formula  space group  functional  volume [Å3/atom]  measured
tetragonal Ag6GeO4(SeO4)  #141  r2SCAN+rVV10  14.1  -
monoclinic Cs2Cd4ZnSnSe8  #15  r2SCAN+rVV10  31.1  -
KTP-type TlTiO(AsO4)  -  r²SCAN  14.9  -
CoNiB2  Amm2  r²SCAN  7.8  -
monoclinic RuSb2S  #14  r²SCAN  22.9  -
TlBiHfTiO6  R3m  r²SCAN  13.9  -
α-PbO2  #60  r²SCAN  13.7  volume = 13.49 Å³/atom (diffraction)
CdGa2GeN4  I-42m  r2SCAN+rVV10  12.1  -